* hexagonal TiPtGe (space group P-6m2): PBEsol (remark: doubtful) mean magnitude of the group velocity on the Fermi surface 2.625 10⁵ m/s
* tetragonal AgHI2 (space group I4/mcm): PBEsol (remark: without LO-TO splitting) highest-frequency Γ mode without LO–TO splitting 878 cm-1
* MoRu2Ag (space group P4/mmm): PBEsol elastic constant C13 176.6 GPa, elastic constant C33 287.2 GPa, elastic constant C44 111.3 GPa, Drude ħω_p (rms average over x, y and z) 6.639 eV, Drude plasma frequency for light polarized in the basal plane 7.377 eV, c-axis unscreened plasma energy 4.840 eV
* orthorhombic CdZn3SeTeS2 (space group Pmm2): PBEsol lowest optical phonon frequency at Γ (imaginary shown as negative) 46.53 cm-1
* CdZnSSe (space group P3m1), -2.4% biaxial strain in the (0001) plane, other dimensions held: SCAN0 calculated E_gap 3.21 eV; vs measured: Cd0.5Zn0.5S0.5Se0.5 (wurtzite, P63mc): band gap 2.43 eV (film, 300 K, optical transmission)
* cubic MgS2 (space group Pa-3), +2% isotropic strain within the (001) plane: r²SCAN (remark: without LO-TO splitting) highest-frequency Γ mode without LO–TO splitting 493 cm-1
* monoclinic CsRb2InBrCl3 (space group Pm): r²SCAN V/N 38.4 Å³ per atom
* MgSnF6 (space group Fm-3m): PET-MAD-S 1.6 (machine-learned potential) V/N 15.3 Å³ per atom
* cubic Mg4Te3O (space group P-43m): PBEsol (remark: doubtful: the gap is so narrow that the bands may be crossed or inverted) calculated E_gap 0.08 eV
* orthorhombic TiNb2RuN2 (space group Imm2): SevenNet-0 (machine-learned potential) (remark: without LO-TO splitting) highest-frequency Γ mode without LO–TO splitting 522 cm-1
* monoclinic Zn2Si2P3Sb (space group C2): SevenNet-l3i5 (machine-learned potential) bulk modulus K 67 GPa
* tetragonal InTlBi2 (space group I-42d): LDA V/N 37.7 Å³ per atom
* tetragonal HfZr2As4 (space group I-42d): r²SCAN+SOC V/N 19.3 Å³ per atom
* SnTi3C2Ge2 (space group Pmm2): HSE06 formation energy from the elements 0.16 eV per atom
* monoclinic SrAgO2 (space group C2/m): TM V/N 15.4 Å³ per atom
* trigonal PdAuNiSn2 (space group P3m1): rMS-RPBEl V/N 18.3 Å³ per atom
* tetragonal AgAl3P2Te2 (space group P-4m2): PBEsol bulk modulus K 66 GPa
* monoclinic CaMgPO4F (space group C2/c), under +1.12% shear between [100] and [010]: HSE06+BSE electron–hole binding energy of the lowest direct excitonic state 1.033 eV, n(589 nm) with excitonic effects 1.700; vs measured: unstrained CaMgPO4F (isokite, C2/c): refractive index 1.594 (at 589 nm, monoclinic)
* tetragonal MgGa2Se4 (space group I-42m): PBEsol on HSE06 bands + spin-orbit coupling direction-averaged μe at room temperature 490.1 cm2/V·s, basal-plane electron mobility at room temperature 503.1 cm2/V·s, electron mobility parallel to c at room temperature 464.1 cm2/V·s, 300 K hole mobility μp, avg. over crystal directions 40.41 cm2/V·s, in-plane (ab) hole mobility at room temperature 47.24 cm2/V·s, c-axis hole mobility at room temperature 26.75 cm2/V·s
* tetragonal SrRuGe3 (space group I4mm): r²SCAN formation energy from the elements -0.42 eV per atom
* orthorhombic TaTiN2 (space group Pmma): PBEsol DOS within ~0.2 eV of EF 0.458 states/eV per atom, polycrystalline shear modulus in the Voigt-Reuss-Hill approximation 216.9 GPa, isotropic Young's modulus in the Voigt–Reuss–Hill (VRH) scheme 528.0 GPa, Voigt-Reuss-Hill Poisson ratio ν_VRH 0.217, polycrystalline P-wave velocity 7.559 km/s, transverse elastic wave velocity in the polycrystal 4.544 km/s
* triclinic Cu2InAlSeS3 (space group P1): HSE06 Se–neighbour distance averaged over the 4 closest atoms 2.475 Å
* MgAg2Al2 (space group C2/m), +2.4% biaxial strain in the (001) plane: HSE06 (remark: without LO-TO splitting) highest-frequency Γ mode without LO–TO splitting 296 cm-1
* ScIr2Ga2 (space group I4/mmm), on the lattice of LaIr2Ga2: AM05+U DOS within ~0.2 eV of EF 0.545 states/eV per atom
* cubic Li3Tl (space group Fm-3m), at a pressure of 1.5 GPa: HSE06 (remark: without LO-TO splitting) highest-frequency Γ mode without LO–TO splitting 365 cm-1
* trigonal ordered InP0.5Sb0.5 (space group P3m1): BEEF-vdW formation energy from the elements -0.10 eV per atom
* orthorhombic WB, under uniaxial strain of +2.4% in the [010] direction: r²SCAN-L DOS within ~0.2 eV of EF 0.417 states/eV per atom, mean magnitude of the group velocity on the Fermi surface 6.533 10⁵ m/s, elastic strain energy 5.408 meV per atom, uniaxial normal stress (compression negative) 6.977 GPa
* tetragonal CoP (space group I41md): LDA lowest optical phonon frequency at Γ (imaginary shown as negative) 122.9 cm-1
* orthorhombic WAu3 (space group Pmmm): PBEsol V/N 16.5 Å³ per atom
* orthorhombic SrCa2Ga4 (space group Immm): HSE06 (remark: doubtful: differences from other cells or methods may come from unequal k-meshes, smearings or other settings; without LO-TO splitting) highest-frequency Γ mode without LO–TO splitting 214 cm-1
* orthorhombic Ba2CdO3 (space group Immm): PBEsol harmonic average of the effective mass of holes over crystal directions 1.146 m₀, polycrystalline shear modulus in the Voigt-Reuss-Hill approximation 33.48 GPa, isotropic Young's modulus in the Voigt–Reuss–Hill (VRH) scheme 88.28 GPa, Voigt-Reuss-Hill Poisson ratio ν_VRH 0.318, polycrystalline P-wave velocity 4.373 km/s
* YHAt2 (space group P63/mmc): PET-MAD-S 1.6+D3(BJ) (machine-learned potential) polycrystalline shear modulus in the Voigt-Reuss-Hill approximation 18.05 GPa, isotropic Young's modulus in the Voigt–Reuss–Hill (VRH) scheme 44.84 GPa, elastic constant C11 81.97 GPa, elastic constant C12 22.10 GPa, elastic constant C13 7.91 GPa, elastic constant C33 40.75 GPa